First-principles data

| crystal | space group | system | expt. | method | remark | result |
|---|---|---|---|---|---|---|
| Ti5Ge3Se | P6_3/mcm, hexagonal | - | - | MACE-MPA-0 (machine-learned potential) | without LO-TO splitting | ω_max(Γ) 355 cm⁻¹ |
| boric oxide-II | - | - | B2O3 (P3121): volume 9.05 Å³/atom (diffraction) | SCAN | - | V/N 7.4 A^3/atom |
| Lu2S3 | R-3m | on the lattice of Sc2S3 | unstrained Lu2S3 (R-3c): band gap 3.2 eV | rev-vdW-DF2 | - | calculated E_gap 1.53 eV |
| CdI2-type silicon(IV) sulfide | - | pressurized to 8 GPa | - | HSE06+D3 | - | calculated lowest direct bandgap 2.910 eV; directional harmonic mean hole mass ⟨1/mh*⟩⁻¹ 0.464 m_0 |
| LiNbS2 | P-6m2 | - | - | GGA-PBEsol | - | calculated E_gap 0.40 eV |
| Hf7In | Cmmm, orthorhombic | pressurized to 3 GPa | - | LDA | - | density of electronic states g(E) within roughly 0.2 eV on either side of the Fermi level 1.115 states/eV per atom |
| scheelite-type BaWO4 | I41/a | - | - | HSE | - | calculated lowest direct bandgap 6.379 eV; directional harmonic mean hole mass ⟨1/mh*⟩⁻¹ 3.110 m_0 |
| CrRuFeAl | F-43m, cubic | - | - | WC | - | E_f -0.22 eV per atom |
| dipotassium pentasulfide | C2/m, monoclinic | - | - | MACE-MPA-0 (machine-learned potential) | - | GH 8.56 GPa; polycrystalline Young's modulus (Hill) 22.00 GPa; isotropic Poisson ratio (VRH) 0.285; vL (polycrystal) 3.662 km s⁻¹; transverse sound velocity vt of the polycrystalline aggregate 2.007 km s⁻¹; Debye temperature from elastic wave velocities 223.1 K |
| Ti2Ni7 | Fmmm, orthorhombic | - | - | GGA-PBEsol | - | V/N 11.5 A^3/atom |
| rubidium fluoride | R3m, rhombohedral | - | - | GGA-PBEsol | doubtful | directional harmonic mean hole mass ⟨1/mh*⟩⁻¹ 3.373 m_0 |
| PbAt2 | P6_3mc, hexagonal | - | - | r2SCAN+rVV10 | - | E_f -0.84 eV per atom |
| Co3CuNi4 | P4/mmm, tetragonal | - | - | GGA-PBEsol | - | density of electronic states g(E) within roughly 0.2 eV on either side of the Fermi level 0.993 states/eV per atom; electron spin polarization in an energy window around EF -68.24 %; highest spin moment of any atom 1.682 Bohr magnetons |
| C28H24N2O4Se4 | P-1, triclinic | - | - | AK13 | - | calculated E_gap 1.40 eV |
| Sr2PtO2F2 | I4/mmm, tetragonal | - | - | GGA-PBEsol | - | calculated E_gap 0.00 eV |
| half-Heusler YNiSb | - | +1.6% (001) biaxial strain, out-of-plane dimension fixed | - | r²SCAN | doubtful | conduction-band effective mass 0.79 m_0 |